Computed values

monoclinic Bi₄In₄La₃Sb₄Y [Pm, monoclinic]
functional: r²SCAN+rVV10
atomic volume: 30 A^3/atom

rhombohedral AsC₃Th₄ [R-3m, rhombohedral]
functional: r²SCAN
atomic volume: 21 A^3/atom

rhombohedral C₂TaZr [R-3m, rhombohedral]
functional: r²SCAN
atomic volume: 12 A^3/atom

cubic BaHgSnSr [F-43m, cubic]
functional: r²SCAN
atomic volume: 35 A^3/atom

Li2Rh3Si5 [Ibam]
functional: r²SCAN
atomic volume: 15 A^3/atom

cubic PbSi [F-43m, cubic]
functional: r²SCAN
atomic volume: 30 A^3/atom

orthorhombic Ba₂HfTe₄ [Pbam, orthorhombic]
functional: r²SCAN+rVV10
atomic volume: 38 A^3/atom

Pb5Ti6SnO18 [P4mm]
functional: HSE
atomic volume: 14 A^3/atom

orthorhombic As₂Zn₃ [Cmcm, orthorhombic]
functional: r²SCANh
atomic volume: 20 A^3/atom
experiment: As2Zn3 (Pn-3m): volume 19.61 Å³/atom (diffraction)

rhombohedral CoNi [R-3m, rhombohedral]
functional: r²SCAN
atomic volume: 11 A^3/atom

cubic CaLu₂O₄ [Fd-3m, cubic]
functional: HSEsol
atomic volume: 15 A^3/atom
experiment: CaLu2O4 (Pnma): volume 13.29 Å³/atom (diffraction)

tetragonal Ga₂SnTc [P4₂/mnm, tetragonal]
functional: r²SCAN+rVV10
atomic volume: 19 A^3/atom